How well do first-principles methods describe La5CuTi2O7S5 (Pnma)?

### Band gap
| source | value | notes |
|---|---|---|
| HSE06 | 2.44 eV | calculated |
| r²SCAN | 1.50 eV | calculated |
| measured | 1.9 eV | - |

### Volume
| source | value | notes |
|---|---|---|
| r²SCAN | 17.54 Å³/atom | calculated |
| measured | 17.51 Å³/atom | diffraction |